Simulation summary

Calculations on Pd₅In (P-6m2, no. 187) with r²SCAN+SOC yield a cell volume per atom of 16.0 A^3/atom. Calculations on In₃Ga₂B₂As₇ (R3m, no. 160) with r²SCAN yield a cell volume per atom of 22.6 A^3/atom. Calculations on Sr2PdPtAg2Ge4 (C222) with HSE06 yield a cell volume per atom of 20.7 A^3/atom. Calculations on BaPt2As (I-42d) (at 1.5 GPa) with HSE06 yield a cell volume per atom of 27.1 A^3/atom. With PET-OMAD-S (machine-learned potential), we obtain for D0a TiCu₃ (-3% [010] uniaxial strain) a cell volume per atom of 12.3 A^3/atom. Calculations on CdPtF₆ (R-3, no. 148) with PET-OMat-S (machine-learned potential) yield a cell volume per atom of 14.9 A^3/atom. Measurements on CdPtF6 (R-3) find a volume of 13.82 Å³/atom (diffraction). With PBEsol, we obtain for ordered Sn₀.₅Ge₀.₅Pb₂ (P3m1, no. 156) a cell volume per atom of 36.9 A^3/atom. With HSE06, we obtain for Mg₂EuAs₂ (P-3m1, no. 164) ((0001) plane strained biaxially by -1.5%) a cell volume per atom of 24.1 A^3/atom. Calculations on TiSi5Mo2Ru4 (I4/mmm) with PET-OMAD-S (machine-learned potential) yield a cell volume per atom of 13.0 A^3/atom. Calculations on WSe3 (Im-3) with r²SCAN yield a cell volume per atom of 22.4 A^3/atom. With PBEsol, we obtain for Al₄CN₂O (I-42m, no. 121) a cell volume per atom of 10.9 A^3/atom. Calculations on InAl₂N₃ (P3m1, no. 156) with SevenNet-l3i5 (machine-learned potential) yield a cell volume per atom of 12.3 A^3/atom. With r²SCAN, we obtain for Mg₂AgAl (P6₃/mmc, no. 194) a cell volume per atom of 19.2 A^3/atom. Calculations on ordered Nb₂CSe₀.₅S₀.₅Te (Cm, no. 8) with rVV10 yield a cell volume per atom of 18.7 A^3/atom. With HISS, we obtain for Ti₂VSi₂ (P4/mbm, no. 127) (-1% [110] uniaxial strain) a cell volume per atom of 14.0 A^3/atom. Calculations on Nb₃Se₂ (R-3m, no. 166) with BEEF-vdW yield a cell volume per atom of 19.0 A^3/atom.